Computed values

Formula & Symmetry & System & Method & Remark & Result & experiment \\
\hline
KAgRuF6 & P312 & neutral He interstitial, 27-atom cell & r²SCANh & doubtful: the cells may differ in a second way, such as a distortion that only some of them made, so their differences needn't come from the stated change & theoretical widest DOS gap near the Fermi level E$_{F}$ 1.735 eV; theoretical E$_{LUMO}$ − E$_{HOMO}$ 1.735 eV; max. atomic spin moment m$_{s}$ 1.646 μ_B & - \\
chalcopyrite copper gallium ditelluride & - & Cd$_{\mathrm{Ga}}$, 1/10 substitution & HSE06 & - & theoretical widest DOS gap near the Fermi level E$_{F}$ 1.265 eV; theoretical E$_{LUMO}$ − E$_{HOMO}$ 0.000 eV & undoped CuGaTe2 (I-42d): band gap = 1.24 eV (at about 300 K) \\
At$_{3}$La & - & Br$_{\mathrm{At}}$ (2-fold site) in a sheet, 1/24 substitution & HISS & - & theoretical widest DOS gap near the Fermi level E$_{F}$ 2.940 eV; theoretical E$_{LUMO}$ − E$_{HOMO}$ 2.940 eV & - \\
AlInS$_{3}$ & - & Se$_{\mathrm{S}}$ (site 1 of 3) in a sheet, 1/24 substitution & HISS & - & theoretical widest DOS gap near the Fermi level E$_{F}$ 3.537 eV; theoretical E$_{LUMO}$ − E$_{HOMO}$ 3.537 eV & - \\
θ-aluminium oxide & C2/m & Cd$_{\mathrm{Al}}$ (4-fold site), 1/16 substitution & PBEsol & doubtful: the cell isn't fully relaxed & theoretical widest DOS gap near the Fermi level E$_{F}$ 4.013 eV; theoretical E$_{LUMO}$ − E$_{HOMO}$ 0.000 eV & undoped Al2O3 (θ, C2/m): band gap = 7.4 eV \\
Co$_{5}$Sb$_{5}$Ta$_{4}$ & I$\bar{4}$ & neutral v$_{\mathrm{Ta}}$, 28-site supercell & PBEsol & doubtful & theoretical widest DOS gap near the Fermi level E$_{F}$ 0.469 eV & - \\
RbScTe$_{2}$ & R3m & Sb$_{\mathrm{Te}}$ (site 2 of 2), 1/14 substitution & r²SCAN & - & theoretical widest DOS gap near the Fermi level E$_{F}$ 1.048 eV; theoretical E$_{LUMO}$ − E$_{HOMO}$ 0.000 eV & - \\
Cd$_{3}$HgTe$_{4}$ & Amm2 & As$_{\mathrm{Te}}$ (next to 4 Cd), 1/16 substitution & HSE06 & doubtful: the run may have ended in a false, metastable or unconverged electronic or spin state & theoretical widest DOS gap near the Fermi level E$_{F}$ 0.919 eV; theoretical E$_{LUMO}$ − E$_{HOMO}$ 0.000 eV & Cd0.75Hg0.25Te (alloy, F-43m): optical gap = 1.15 eV (film, electrodeposited as x = 0.72, annealed at 300 C with Hg loss, optical absorption) \\
As$_{4}$SiSnZn$_{2}$ & I$\bar{4}$ & Cu$_{\mathrm{Zn}}$ (site 1 of 2), 1/8 substitution & HSE06 & - & theoretical widest DOS gap near the Fermi level E$_{F}$ 1.171 eV; theoretical E$_{LUMO}$ − E$_{HOMO}$ 0.000 eV & - \\
indium gallium zinc oxide & R3m & - & TPSSh & - & theoretical widest DOS gap near the Fermi level E$_{F}$ 2.322 eV; theoretical E$_{LUMO}$ − E$_{HOMO}$ 2.322 eV & InGaZnO4 (R-3m): band gap = 3.27 eV (powder, optical gap) \\
Sb4Te3 & R-3m & Se substituting for Te (3-fold site), 3.7% Se & HSE06 & doubtful & theoretical widest DOS gap near the Fermi level E$_{F}$ 0.220 eV; theoretical E$_{LUMO}$ − E$_{HOMO}$ 0.220 eV & - \\
SnS2 & I-42d & Bi substituting for Sn, 1 in 10 & DD-r²SCANH & doubtful & theoretical widest DOS gap near the Fermi level E$_{F}$ 1.552 eV & undoped SnS2 (hexagonal, P-3m1): band gap = 2.3 eV \\
germanium(IV) sulfide & P4$_{2}$/nmc & Mg$_{\mathrm{Ge}}$, 1/8 substitution & PBEsol+SOC & - & theoretical widest DOS gap near the Fermi level E$_{F}$ 1.060 eV; theoretical E$_{LUMO}$ − E$_{HOMO}$ 0.000 eV & undoped GeS2 (amorphous, glass): optical gap = 3.2 eV (approximate) \\
Ge$_{2}$MgO$_{6}$Sn & R3 & - & DD-RSH-CAM & - & theoretical widest DOS gap near the Fermi level E$_{F}$ 5.737 eV; theoretical E$_{LUMO}$ − E$_{HOMO}$ 5.737 eV & - \\
Ga$_{5}$In$_{3}$N$_{8}$ & Cm & neutral H$_{\mathrm{i}}$, 32-site supercell & MS-PBEl & - & theoretical widest DOS gap near the Fermi level E$_{F}$ 0.752 eV; theoretical E$_{LUMO}$ − E$_{HOMO}$ 0.000 eV & - \\
Cl$_{6}$Cs$_{2}$LiTl & Fm$\bar{3}$m & - & DD-PBE0 & doubtful & theoretical widest DOS gap near the Fermi level E$_{F}$ 3.842 eV & - \\
Mg$_{2}$O$_{4}$SnZn & Pm & neutral Sn$_{\mathrm{Mg}}$ (site 1 of 2), 32-site supercell & AM05 & - & theoretical widest DOS gap near the Fermi level E$_{F}$ 1.044 eV; theoretical E$_{LUMO}$ − E$_{HOMO}$ 1.044 eV & - \\
ScGeSb3Te7 & P3m1 & neutral Te vacancy (site 4 of 7), 36-atom cell & SCAN0 & - & theoretical widest DOS gap near the Fermi level E$_{F}$ 1.329 eV; theoretical E$_{LUMO}$ − E$_{HOMO}$ 1.329 eV & - \\
Ag$_{5}$Nb$_{2}$S$_{8}$Zn & P1 & near pair & LDA & doubtful: a missing or small moment may come from starting with too little spin, or none & theoretical widest DOS gap near the Fermi level E$_{F}$ 1.280 eV; theoretical E$_{LUMO}$ − E$_{HOMO}$ 0.000 eV & - \\
disodium calcium diphosphate & P$\bar{1}$ & Ge$_{\mathrm{P}}$ (site 2 of 2), 1/8 substitution & r²SCAN+D3(BJ)-ATM & - & theoretical widest DOS gap near the Fermi level E$_{F}$ 4.488 eV; theoretical E$_{LUMO}$ − E$_{HOMO}$ 0.891 eV & - \\
spinel cadmium thiochromite & - & P$_{\mathrm{S}}$, x_P = 6.25% & HSEsol & - & theoretical widest DOS gap near the Fermi level E$_{F}$ 0.995 eV; theoretical E$_{LUMO}$ − E$_{HOMO}$ 0.000 eV; net spin magnetic moment per cell 23 μ_B; max. atomic spin moment m$_{s}$ 3.134 μ_B & undoped CdCr2S4 (Fd-3m): optical gap = 1.57 eV (optical absorption edge at room temperature) \\
bixbyite lanthanum(III) oxide & - & - & r²SCAN & - & theoretical widest DOS gap near the Fermi level E$_{F}$ 3.901 eV; theoretical E$_{LUMO}$ − E$_{HOMO}$ 3.901 eV & La2O3 (C-form, Ia-3): optical gap = 5.6 eV (film, onset of strong absorption, UV absorption edge) \\
hafnium disulphide & Fd$\bar{3}$m & neutral v$_{\mathrm{Hf}}$, 24-site supercell & HLE17 & doubtful: the cell, or its vacuum, may be too small for this result & theoretical widest DOS gap near the Fermi level E$_{F}$ 1.401 eV; theoretical E$_{LUMO}$ − E$_{HOMO}$ 1.401 eV & undoped HfS2 (phase not stated): band gap = 1.96 eV (single crystal, 298 K, indirect, E perpendicular to c, optical transmission) \\
Al$_{2}$O$_{6}$W & P$\bar{3}$1m & neutral v$_{\mathrm{Al}}$, 27-site supercell & r²SCAN+SOC & - & theoretical widest DOS gap near the Fermi level E$_{F}$ 1.899 eV; theoretical E$_{LUMO}$ − E$_{HOMO}$ 0.000 eV & - \\
Se$_{2}$Te$_{3}$Zn$_{5}$ & Imm2 & neutral Te$_{\mathrm{Se}}$, 30-site supercell & evGW0@r²SCAN & - & theoretical widest DOS gap near the Fermi level E$_{F}$ 2.246 eV; theoretical E$_{LUMO}$ − E$_{HOMO}$ 2.246 eV & - \\
wurtzite magnesium selenide & P6$_{3}$mc & - & mBJ & - & theoretical widest DOS gap near the Fermi level E$_{F}$ 4.027 eV; theoretical E$_{LUMO}$ − E$_{HOMO}$ 4.027 eV & MgSe (zinc blende, F-43m): band gap = 4.05 eV (300 K) \\
CaTl2O4 & Cmcm & neutral Ca vacancy, 42-atom cell & PBEsol & - & theoretical widest DOS gap near the Fermi level E$_{F}$ 0.206 eV; theoretical E$_{LUMO}$ − E$_{HOMO}$ 0.000 eV & - \\
K2NaAlP2 & Ibam & - & PBEsol & - & theoretical widest DOS gap near the Fermi level E$_{F}$ 1.613 eV; theoretical E$_{LUMO}$ − E$_{HOMO}$ 1.613 eV & - \\
GaN & P42/mnm & neutral Ga vacancy, 32-atom cell & GW (G0W0@r²SCAN) & - & theoretical widest DOS gap near the Fermi level E$_{F}$ 1.447 eV & undoped GaN (phase not stated): band gap = 3.5 eV (direct, at low temperature) \\
bismuth oxyselenide & I4/mmm & - & HISS & - & theoretical widest DOS gap near the Fermi level E$_{F}$ 1.519 eV; theoretical E$_{LUMO}$ − E$_{HOMO}$ 1.519 eV & - \\
chalcopyrite ZnSiP2 & I-42d & Ru substituting for Si, 1 in 10 & HISS & - & theoretical widest DOS gap near the Fermi level E$_{F}$ 1.869 eV; theoretical E$_{LUMO}$ − E$_{HOMO}$ 1.869 eV & undoped ZnSiP2 (I-42d): band gap = 2.08 eV (300 K, pseudodirect, reflectance spectra) \\
GaInTe$_{3}$ & P1 & neutral v$_{\mathrm{Te}}$ (next to 2 Ga and 1 In), 30-site supercell & RS-DDH & - & theoretical widest DOS gap near the Fermi level E$_{F}$ 1.276 eV; theoretical E$_{LUMO}$ − E$_{HOMO}$ 1.276 eV & - \\